HSE06+D3(BJ) gives Ti2S4Br3Cl (P1) a V/N of 22.2 Å³/atom.
r2SCAN predicts that NbPd2P2 (P-3m1) has a V/N of 15.8 Å³/atom.
PET-OMat-S (machine-learned potential) gives Zr2CSi (Pmn21) (remark: doubtful: it relaxed to a cell whose proportions differ from the given one's by over 8%) a V/N of 16.7 Å³/atom.
r2SCAN predicts that Ti3Cu (I4/mmm) has a V/N of 15.5 Å³/atom. In the lab, Ti3Cu (P4/mmm) shows a volume of 15.53 Å³/atom (diffraction).
OFR2 gives V2Sn (I4/mmm) a V/N of 15.5 Å³/atom.
MS-PBEl gives CuAl2-type Ta2Ni (I4/mcm) a V/N of 15.3 Å³/atom. Experiment gives Ta2Ni (I4/mcm) a volume of 15.69 Å³/atom (diffraction).
PBEsol gives CsIF6 (R-3) a V/N of 19.6 Å³/atom.
r2SCAN gives Sb3Se2 (R-3m) a V/N of 28.5 Å³/atom.
PBEsol predicts that TaIrRhZn (I-4m2) (+0.75% uniaxial strain along [001]) has a V/N of 14.5 Å³/atom.
optB86b-vdW gives TiIrPdCu (F-43m) a V/N of 14.0 Å³/atom.
r2SCAN+D3(BJ) predicts that AgScSnO4 (I-4) has a V/N of 17.6 Å³/atom.
PET-OMat-S (machine-learned potential) predicts that NbZr3Ti2N6 (P-3m1) has a V/N of 11.1 Å³/atom.